First-principles data

crystal	space group	system	measured	functional	ionization potential [eV]
BiCuPdS3	P212121	(001) facet	-	DFT-r2SCAN	5.28
BaMgF4	Cmc21	(010) facet	-	DFT-r2SCAN	8.52
famatinite-type InGa3P4	-	(102) facet	-	DFT-r2SCAN	5.52
RaYInO4	Pca21	(100) facet	-	DFT-r2SCAN	4.11
orthorhombic PdS2	Pbca	(001) surface	-	r2SCAN+rVV10	5.08
LaMoO4	P21/c	(010) facet	-	r2SCAN+rVV10	4.37
SnTe	Pnma	(100) facet	-	r2SCAN+rVV10	4.32
PbIn2S4	Pnma	(100) facet	-	r2SCAN+rVV10	6.40
LuInO3	Ibca	(111) surface	-	DFT-r2SCAN	6.06
InSbSe3	P21/m	(100) facet	-	r2SCAN+rVV10	5.43
ZnGa2GeN4	Pmn21	(110) facet	-	r2SCAN+rVV10	5.95
β-SnSe	Cmcm	(010) surface	SnSe (orthorhombic (GeS-type, Pnma)): ionisation energy = 4.92 eV ((100) face, XPS secondary cut-off)	r2SCAN+rVV10	4.42